Compound  Space group  Functional  Result  measured
orthorhombic TlCsI3  Cmcm, orthorhombic  r2SCAN+rVV10  mean atomic volume 43.4 Å3/atom  -
monoclinic Pt2Ca2Sb  C2/c, monoclinic  r2SCAN meta-GGA  magnetic moment per atom 0.00 μB per atom  -
ZrCl  P-3m1  vdW-DF3-opt2  magnetic moment per atom 0.00 μB per atom  -
orthorhombic Ca3AsN  -  r2SCAN+rVV10  mean atomic volume 21.0 Å3/atom  volume = 21.59 Å³/atom (diffraction)